Calculated properties

1. Tl2Ni3F8 (R-3m): r²SCAN+U mass density 5.81 g cm⁻³, E_hull (compound itself excluded from the hull) 45 meV per atom
2. rock-salt TiC (Fm3̄m): DFT-PBEsol shear modulus μ 190 GPa, E 461 GPa [experiment: shear modulus 186 GPa (face centered cubic), Young's modulus 470 GPa (fcc)]
3. NdCd (Pm-3m), (111) surface: DFT-r2SCAN surface energy per unit area 1.01 J m⁻²
4. Mn₂FeTaO₆ (R3): r²SCAN+U calculated minimum vertical gap between the valence and conduction bands 2.07 eV
5. La6WO12 (R-3): r²SCAN+rVV10 shear modulus μ 55 GPa, E 146 GPa
6. AgZn2InTe4 (I-42m): an optimally tuned hybrid with spin-orbit coupling calculated bandgap energy 1.53 eV
7. KCdAs (P4/nmm): DFT-r2SCAN mass density 4.55 g cm⁻³, E_hull (compound itself excluded from the hull) -102 meV per atom, cohesive energy 2.16 eV per atom
8. L12-ordered NiPt₃: DFT-r2SCAN largest atomic magnetic moment 1.08 μB, J_s 0.00 T, abs(P(E_F)) 0.00 %, energy advantage of parallel spin alignment over the best alternative arrangement -24 meV per magnetic atom
9. Mg₁₃Ag₃ (001) (P6̄m2): DFT-r2SCAN surface energy per unit area 0.77 J m⁻²
10. ZrW₂O₈ (C2/c), face: (1 1 0): a search for surface states (r²SCAN) calculated surface bandgap E_g 3.35 eV
11. Y5BS4 (I4/m): r²SCAN+rVV10 net magnetization 0.00 μB per atom
12. InS (I4/mmm): DFT-r2SCAN mass density 5.46 g cm⁻³, E_hull (compound itself excluded from the hull) 44 meV per atom, cohesive energy 3.33 eV per atom [experiment: InS (Pnnm): density 5.18 g/cm³]
13. Ca₂Sb₂S₅ (101) (P2₁/c): r²SCAN+rVV10 (remark: perhaps lowered by a distortion) surface energy per unit area 0.52 J m⁻²
14. Na₈Tl₇Ni₈ScF₄₈ (P312): DFT-HSE06 mass density 4.94 g cm⁻³, E_hull (compound itself excluded from the hull) 15 meV per atom
15. NaTc₁₂Br₂₅ (P1̄): r²SCAN+rVV10 average volume per atom 28.4 A^3/atom [experiment: volume 28.01 Å³/atom (100 K, diffraction)]
16. WMo8 (I4/mmm): DFT-r2SCAN E_form 0.00 eV per atom
17. beta-Co₂SiO₄, neutral O vacancy (V(O)), μ_O at the O-rich limit: r²SCAN+U formation energy E_f 4.72 eV
18. Ba₇Sr₈NiO₁₆ (101̄) (C2/m): DFT-r2SCAN (remark: perhaps lowered by a distortion) surface energy per unit area 0.44 J m⁻²
19. Ca₃TeO₆ (R3̄): DFT-PBEsol net magnetization 0.00 μB per atom
20. PbNi2InO6 (R3), neutral O vacancy: DFT-r2SCAN M_tot(with vacancy) − M_tot(pristine) 0.00 μB
21. LiGa(PO₄)F (P1̄): DFT-r2SCAN incompressibility 103 GPa
22. Rb2CaF4 (I4/mmm), (001) surface: DFT-r2SCAN E_vac − E_VBM 6.76 eV
23. Mg₅Tc₂ (001) (I4/mmm): DFT-r2SCAN (remark: on the first side of (001), nearest to Mg) r²SCAN barrier height E_b for dissociative chemisorption of gaseous H₂ 0.78 eV, TS energy for H₂ bond scission calculated with the r2SCAN meta-GGA 0.78 eV
24. BaIrGa₃ (I4mm): r²SCAN+rVV10 average volume per atom 21.3 A^3/atom